First-principles data

TiSiO4 (F-43m) by r²SCAN+D3(BJ)-ATM → softest optical mode frequency at q = 0 (negative if unstable) -39.25 cm⁻¹
ordered AlP0.25Sb0.75 (Pmm2), -1% (001) biaxial strain by HSE06@PBE → calculated band gap Eg 1.16 eV
Zn2CaSb2 (P-3m1), at 0.5 GPa by r2SCAN → unit-cell parameter a 4.432 angstrom, unit-cell parameter c 7.439 angstrom, density 5.439 g/cm³, average nearest-neighbor distance 2.786 angstrom, minimum first-shell coordination distance d_min of Sb 2.683 angstrom, longest Sb–neighbour distance in the first coordination sphere 2.786 angstrom [measured: Zn2CaSb2 (P-3m1) at ambient pressure: a = 4.441 Å]
SnTiS4 (Imma) by PET-OMAD-S (machine-learned potential) (remark: without LO-TO splitting) → highest optical phonon frequency at Γ 348 cm⁻¹
TaZr2HfN4 (P4mm) by PBE → density 10.65 g/cm³, average nearest-neighbor distance 2.239 angstrom, unit-cell parameter a 3.206 angstrom, unit-cell parameter c 9.069 angstrom, average of the 6 shortest interatomic distances from the Ta site 2.257 angstrom
hcp Rh (P63/mmc), at 6 GPa by r2SCAN → density of states within about 0.2 eV of the Fermi energy 1.578 states/eV per atom, average band velocity magnitude at EF 4.011 10⁵ m/s
SnZrSr2O6 (P4/mmm) by GW (G0W0@PBE) → calculated minimum direct band gap 4.239 eV
CuCNSe (R3m) by PBE+D3 → orientationally averaged effective hole mass (harmonic average) 0.490 m₀
FeTe (P63/mmc), keeping the MnTe lattice by PBE → net spin moment 0.00 μB/atom
MgZn5O6 (Cm), -3.6% biaxial strain in the (001) plane by PBE → longest Zn–neighbour distance in the first coordination sphere 1.988 angstrom, strain along the (001) plane normal 3.243 %
Fe2Ag2CsF7 (I4/mmm) by PBE+U → unit-cell parameter a 4.304 angstrom, unit-cell parameter c 20.35 angstrom
GaScP2O8 (P-4), +2% equibiaxial strain in (001), other strain components zero by PBEsol → strain energy 1.321 meV per atom, average in-plane stress (σxx + σyy)/2 (tensile > 0) 0.633 GPa
FeLaO3 (Pm-3m) by HSE06 → largest single-site spin moment (m_max) 4.249 Bohr magnetons [measured: FeLaO3 (Pnma): ordered moment 4.6 μB (for Fe)]
Ca8Sb4OH2 (I4/mmm) by PBEsol → enthalpy of formation -1.28 eV/atom
B1 PbTe, +1.6% (111) biaxial strain by PBE → calculated minimum direct band gap 0.662 eV [measured: unstrained PbTe (rocksalt, Fm-3m): smallest direct gap 0.32 eV (300 K)]
ZnGeHf2P4 (I-4) by PET-MAD-S 1.6 (machine-learned potential) → softest optical mode frequency at q = 0 (negative if unstable) 65.74 cm⁻¹